When neptunium monosulfide in Fm-3m is calculated with TASK, the net spin moment is 2.23 μ_B/atom.

We ran r2SCAN on Fe3PtNi4 in Pmmm and found that its net spin moment is 1.50 μ_B/atom.

When VSn2PtS8 in P2/m is calculated with OFR2, the net spin moment is 0.09 μ_B/atom.

When RbIn2TiCl6 in R3 is calculated with r2SCAN, the net spin moment is 0.10 μ_B/atom.

When Ba2CoPtN in P4/mmm (at 4 GPa) is calculated with HISS, the net spin moment is 0.00 μ_B/atom.

When Np2Te5 in P42/nmc (+1.5% uniaxial strain along [110]) is calculated with mBEEF (remark: doubtful: the k-mesh, or the interpolation on it, may be too coarse), the net spin moment is 0.92 μ_B/atom.

We ran HSE06 on A-dicerium trioxide (-4.5% (11-20) biaxial strain, out-of-plane dimension fixed) and found that its net spin moment is 0.40 μ_B/atom.

We ran r²SCAN+rVV10 on Ru4Co2PdNi in Amm2 and found that its net spin moment is 0.73 μ_B/atom.

When ordered Fe2CoSi0.5Ge0.5 in P-4m2 (strained +6.75% in shear between [001] and [100]) is calculated with PBEsol, the net spin moment is 1.23 μ_B/atom.

We ran BEEF-vdW on MnPd2Ni6 in C2/m and found that its net spin moment is 0.87 μ_B/atom.

We ran PBEsol on Fe3Co2Ni in C2/m (under 9 GPa) and found that its net spin moment is 1.64 μ_B/atom.

When Pt5Ni2 in I4/mmm is calculated with PBEsol, the net spin moment is 0.22 μ_B/atom.

When Co5Ni3 in Cmmm (ε = +2.25% along [100], all other strain components zero) is calculated with SCAN+rVV10, the net spin moment is 1.41 μ_B/atom.

We ran r²SCAN+SOC on MgCu2-type ZrFe2 and found that its net spin moment is 1.12 μ_B/atom. Measurements on ZrFe2 (Fd-3m) find a saturation moment per atom of 1.07 μB (C15).

We ran vdW-DF-cx on MnIr2Al3 in P4/mmm (-3.6% biaxial strain in the (110) plane) and found that its net spin moment is 0.24 μ_B/atom.

When UCu2Si2 in I4/mmm is calculated with HSEsol, the net spin moment is 0.54 μ_B/atom. In experiments on it, the saturation moment per atom is 0.35 μB (single crystal, 2 K, magnetisation).

We ran BLYP on manganese fluorotitanate in P-1 (-2% biaxial strain parallel to (010)) and found that its net spin moment is 0.00 μ_B/atom.

We ran SCAN on La2FeCoO6 in R-3 and found that its net spin moment is 0.50 μ_B/atom.

We ran PBEsol+SOC on MnAgCuAl in F-43m (-2% biaxial strain parallel to (001)) and found that its net spin moment is 0.90 μ_B/atom.

We ran PBEsol on EuCoRh4P2 in Immm and found that its net spin moment is 0.81 μ_B/atom.

When NiCu in P3m1 is calculated with WC, the net spin moment is 0.20 μ_B/atom.

When VPtGa in Cmcm is calculated with PBEsol, the net spin moment is 0.00 μ_B/atom.

When MnMo5 in Cmmm is calculated with HSE06 (remark: not the ground state), the net spin moment is 0.50 μ_B/atom.

When HfFe5 in F-43m (+2% (001) biaxial strain, out-of-plane dimension fixed) is calculated with r2SCAN, the net spin moment is 1.98 μ_B/atom.

We ran r²SCAN+rVV10 on ordered TiI2.5Br0.5 in Cm and found that its net spin moment is 0.25 μ_B/atom.

When Fe5Co2Pd in I-4m2 is calculated with r2SCAN, the net spin moment is 2.23 μ_B/atom.

We ran PBEsol on ZrTiMoCo in P4mm and found that its net spin moment is 0.09 μ_B/atom.

We ran rev-vdW-DF2 on HfVBr6 in P-31m (spins parallel) and found that its net spin moment is 0.38 μ_B/atom.

We ran r2SCAN on V5Te4 in I4/m (at 6 GPa) (remark: doubtful: the run may have ended in a false, metastable or unconverged electronic or spin state) and found that its net spin moment is 0.10 μ_B/atom.

When FeIn2SnO6 in R-3 (opposite spins on successive (10-11) layers) is calculated with HISS, the net spin moment is 0.00 μ_B/atom.

We ran PBEsol on NaSr2Fe2N3 in C2/c (-1.5% uniaxial strain along [100]) and found that its net spin moment is 0.00 μ_B/atom.

When chromium diantimonide in Pnn2 (uniaxial strain ε = +1% along [100]) is calculated with PBEsol, the net spin moment is 0.00 μ_B/atom. In the lab, unstrained CrSb2 (I4/mcm) shows a saturation moment per atom of 0.4 μB (saturation moment).